| compound | symmetry | system | functional | remark | result | lab value |
|---|---|---|---|---|---|---|
| Ta2NbCN2 | Imm2 | - | r2SCAN+SOC | - | formation energy per atom -1.0 eV/atom | - |
| anatase HfO2 | I41/amd | -1% uniaxial strain along [001] | PBE0 | - | computed smallest direct gap 7.080 eV | unstrained HfO2 (phase not stated): smallest direct gap 5.9 eV |
| Rb4STe | R-3m | - | PBEsol | - | static k value 6 | - |
| sodium bismuth telluride NaBiTe₂ | R3̄m | - | r2SCAN | without LO-TO splitting | ω_max(Γ) 143 cm⁻¹ | - |
| ordered Sn₀.₅Si₀.₅O₂ | P6₃ | - | PBEsol | - | effective mass of electrons 0.58 m0 | - |
| NiAu5Sn6 | R-3 | - | PET-OMat-S (machine-learned potential) | - | bulk elastic modulus 77 GPa | - |
| chalcopyrite ZnGeN₂ | - | +1% biaxial strain in the (001) plane, other dimensions held | r2SCAN | - | computed E_g 1.9 eV | unstrained ZnGeN2 (Pna21): band gap 3.2 eV |
| LaNi₂Al₃ intermetallic | P6/mmm | - | rMS-RPBEl | - | formation energy per atom -0.6 eV/atom | - |
| antiperovskite Li₃OBr | - | - | r2SCAN | - | unit cell dimension a 3.953 Å; density ρ 3.139 g/cm3; average nearest-neighbor distance ⟨d_NN⟩ 2.140 Å | a = 4.056 Å (diffraction) |
| barium bismuth selenide BaBi₂Se₄ | R3̄m | - | vdW-DF3-opt1 | - | effective mass of electrons 0.18 m0 | - |
| Sr₂AuCu intermetallic | Amm2 | - | PBEsol | - | atomic volume 28 Å³/atom | - |
| Be2CdZn3Te6 | P3m1 | +4.5% shear strain between [1-100] and [11-20] | r2SCAN | without LO-TO splitting | ω_max(Γ) 481 cm⁻¹ | - |
| scandium indium nitride Sc₆InN₇ | Immm | - | HSE06 | - | density ρ 4.986 g/cm3; average nearest-neighbor distance ⟨d_NN⟩ 2.233 Å; unit cell dimension a 3.194 Å; lattice parameter b 4.513 Å; unit-cell parameter c 22.30 Å; ⟨d⟩ from the In site to its 6 NNs 2.295 Å | - |
| HfZrMoCo | P4mm | on the lattice of HfZrMoRh | vdW-DF2 | - | density of states N(E) averaged over approximately E_F ± 0.2 eV 0.926 states/eV per atom; average v_F 3.296 10⁵ m/s; near-E_F spin polarization -9.71 %; largest single-site spin moment (m_max) 0.712 Bohr magnetons | - |
| manganese arsenide Mn₂As | P4/nmm | - | WC | - | computed E_g 0.0 eV | - |
| magnesium silver indium selenide Mg₂AgInSe₄ | I4̄2m | +1.5% biaxial strain in the (100) plane | PET-OMat-S (machine-learned potential) | - | E(ε) − E(0) 1.495 meV per atom; half-trace of the in-plane stress tensor (compression negative) 0.567 GPa | - |
| PdSnSeS₂ | C2/m | - | rev-vdW-DF2 | - | atomic volume 25 Å³/atom | - |
| MgZn₄S₄Te | R3m | - | PET-MAD-S 1.6+D3(BJ) (machine-learned potential) | - | elastic stiffness constant C44 24.04 GPa; Poisson's ratio from the Hill-averaged bulk and shear moduli 0.313; speed of sound (longitudinal, polycrystalline) 4.987 km/s; transverse wave speed c_T in a polycrystalline solid 2.600 km/s; Θ_D (elastic) 311.4 K | - |
| Sr3ZnO | Pm-3m | - | LDA | - | formation energy per atom -1.2 eV/atom | - |
| Y₂AlGaO₄S₂ | I4mm | - | BEEF-vdW | - | formation energy per atom -2.6 eV/atom | - |
| Ag2ZnSiSTe3 | Cm | - | PET-MAD-S 1.6 (machine-learned potential) | - | atomic volume 27 Å³/atom | - |
| Pb3MgSnTe5 | R3m | - | PBEsol0 | - | computed E_g 1.3 eV | - |
| K₂CuF₂Br₂ | C2/m | - | HISS | - | atomic volume 23 Å³/atom | - |
| 1T-PtS₂ | - | +1.5% biaxial strain in the (10-10) plane | GFN1-xTB (tight binding) | - | E(ε) − E(0) -197.4 meV per atom; half-trace of the in-plane stress tensor (compression negative) 2.999 GPa | - |
| MgNb2B6 | P6/mmm | - | MS2 | - | density of states N(E) averaged over approximately E_F ± 0.2 eV 0.173 states/eV per atom | - |
| Sr2NiAl | R3m | - | HSE06 | - | density of states N(E) averaged over approximately E_F ± 0.2 eV 0.697 states/eV per atom; average v_F 4.623 10⁵ m/s | - |
| ordered Sn₀.₅Si₂.₅P₄ | Pm | - | HSEsol+SOC | doubtful: the cells may differ in a second way, such as a distortion that only some of them made, so their differences needn't come from the stated change | computed E_g 0.5 eV | - |
| Ti3MoIn2 | P4/mmm | - | PBEsol | - | lowest optical phonon frequency at Γ (imaginary shown as negative) 86.32 cm⁻¹; phonon-induced electrical resistivity parallel to the basal plane at 300 K 63.51 μΩ·cm; electron-phonon coupling parameter 0.418; electronic mean free path ℓ at 300 K 4.058 nm | - |
| Y₂ZnGa intermetallic | P4/mmm | - | MS2 | - | atomic volume 22 Å³/atom | - |
| CsSbTeO₆ | P312 | - | PBEsol | - | formation energy per atom -1.4 eV/atom | - |
| magnesium cadmium sulfide MgCd₂S₃ | Immm | - | PBEsol | - | formation energy per atom -0.8 eV/atom | - |
| NiAu₃ intermetallic | P4/mmm | - | PBEsol | - | room-temperature resistivity 3 μΩ·cm | - |